crystal; space group; case; method; remark; result; observed
ZnTiBi2; P3m1; biaxially strained by +2.4% in the (0001) plane; GGA-PBE; -; atomic volume 30.8 Å³ per atom; -
RuFe; Cm; biaxially strained by +1% in the (001) plane; PBE+rVV10L; doubtful; calculated energy band gap 0.00 eV; -
LaVO3; Imma; -; GGA-PBEsol; -; atomic volume 11.8 Å³ per atom; LaVO3 (Pnma): volume = 12.08 Å³/atom (diffraction)
ordered Mg2Sn0.25Si0.25Ge0.5; I4/mmm; -; r²SCAN; -; average electron effective mass 0.19 m₀; -
WHfO4; Cmmm; at 8 GPa; PET-OMat-S (machine-learned potential); doubtful: it relaxed to a cell whose proportions differ from the given one's by over 8%; atomic volume 12.1 Å³ per atom; -
ZnSe; P63mc; on the lattice of ZnS; GGA-PBE; -; calculated minimum vertical band gap 1.825 eV; unstrained ZnSe (cubic, F-43m): band gap = 2.6 eV
InB3O6; C2; -; GGA-PBE; -; formation energy per atom -2.19 eV atom⁻¹; -
Ba3SnTi2O9; P4/mmm; at 16 GPa; HSE; -; calculated energy band gap 3.43 eV; -
InScO3; P2/m; -; GGA-PBE; -; atomic volume 12.2 Å³ per atom; -
NiS; P42/mmc; -; GGA-PBEsol; -; "mass per unit volume 4.934 g/cm3; average nearest-neighbor distance 2.170 Å; length of lattice vector a 3.275 Å; c 5.697 Å; average Ni-site bond length (4 nearest neighbors) 2.170 Å"; NiS (phase not stated): density = 5.45 g/cm³
CdFeC2O6; R-3; -; GGA-PBEsol; -; atomic volume 10.4 Å³ per atom; -
Hf2Ni2Sn; P4/mbm; ε = +1% along [001], all other strain components zero; GGA-PBE; -; "average nearest-neighbor distance 2.645 Å; minimum distance from Ni to its nearest neighbors 2.519 Å; maximum distance from Ni to its first-shell neighbors 2.796 Å"; -
beta-BiI; -; -; r2SCAN+D3(BJ); -; "length of lattice vector a 14.83 Å; unit-cell parameter b 4.374 Å; c 10.62 Å; mass per unit volume 6.822 g/cm3; average nearest-neighbor distance 3.081 Å; angle between the a and c axes of the conventional cell 108.4 deg"; a = 14.213, b = 4.423, c = 19.939 Å (single crystal, 295 K, single-crystal X-ray diffraction, on the paper's own axes)
cubic perovskite CsPbBr3; -; -; PET-MAD-S 1.6 (machine-learned potential); -; total energy with respect to the I4/mcm structure 17.05 meV atom⁻¹; -
ordered PtNiGe0.25Si1.75; Pm; -; AM05; doubtful: it includes the strain energy of another functional's geometry; formation energy per atom -0.63 eV atom⁻¹; -
HfFeGe; P-62m; -; GGA-PBEsol; -; "length of lattice vector a 6.438 Å; c 3.685 Å; mass per unit volume 11.56 g/cm3; average nearest-neighbor distance 2.514 Å; minimum distance from Fe to its nearest neighbors 2.401 Å; maximum distance from Fe to its first-shell neighbors 2.972 Å"; a = 6.56, c = 3.725 Å (single crystal, single-crystal X-ray diffraction)
rutile HfO2; -; -; DFT-LDA; without LO-TO splitting; highest optical phonon frequency at Γ 817 cm^-1; HfO2 (monoclinic, P21/c): highest zone-centre phonon = 774 cm⁻¹ (highest Raman-active mode, Raman spectroscopy)
RbCaInP2; P-4m2; biaxially strained by +2.4% in the (001) plane; GGA-PBEsol; -; lowest q = 0 optical phonon frequency ν_opt (minus sign if imaginary) 43.63 cm^-1; -
ordered CuAl0.5Ga0.5O2; P-31m; -; GGA-PBEsol; -; calculated energy band gap 1.47 eV; CuAl0.5Ga0.5O2 (alloy, R-3m): band gap = 2.84 eV (optical absorption)
Al3Cu5; P2/m; -; DFT-LDA; -; density of electronic states g(E) within roughly 0.2 eV on either side of the Fermi level 0.236 states/eV per atom; -
BP; P-6m2; -; GFN1-xTB (tight binding); -; "Hill shear modulus 37.37 GPa; E_Hill 96.25 GPa; C11 411.7 GPa; C12 155.7 GPa; C13 2.36 GPa"; BP (F-43m): shear modulus = 136 GPa, Young's modulus = 324 GPa
ordered Cd0.5Zn0.5Cl2; C2/m; +1.5% [010]/[001] shear strain; MACE-MPA-0+D3(BJ) (machine-learned potential); -; "ΔE vs. the undeformed cell 0.320 meV atom⁻¹; shearing stress 0.297 GPa"; -
GdCuSn; P63mc; -; GGA-PBE; doubtful; "density of electronic states g(E) within roughly 0.2 eV on either side of the Fermi level 0.179 states/eV per atom; degree of spin polarisation around EF 18.56 %"; -
ordered Mg0.5Zn0.5SiAs2; I-4; uniaxially strained by -2.4% along [110]; r²SCAN; doubtful; average electron effective mass 0.27 m₀; -
AuBi3; P4/mmm; at 4 GPa; WC; -; atomic volume 28.8 Å³ per atom; -
fluorite-type PtAl2; -; -; GGA-PBEsol; -; compression modulus 137 GPa; -
β-Ti3Au; -; +1.6% biaxial strain parallel to (001), zero out-of-plane strain; DFT-LDA; -; density of electronic states g(E) within roughly 0.2 eV on either side of the Fermi level 1.059 states/eV per atom; -
ZrGeSi; F222; -; GGA-PBE; -; atomic volume 17.6 Å³ per atom; -
BiSbSe2; P3m1; -; PET-OMat-S+D3(BJ) (machine-learned potential); -; formation energy per atom -0.29 eV atom⁻¹; -
simple cubic Sb; -; R-3m before relaxation; r2SCAN+D4; -; density of electronic states g(E) within roughly 0.4 eV on either side of the Fermi level 0.455 states/eV per atom; -
calcite-type ZnCO3; -; biaxially strained by -0.8% in the (0001) plane; r²SCAN; -; average electron effective mass 0.69 m₀; -
HfSnO4; P-4m2; at 3 GPa; GW (G0W0@LDA); -; calculated energy band gap 3.24 eV; -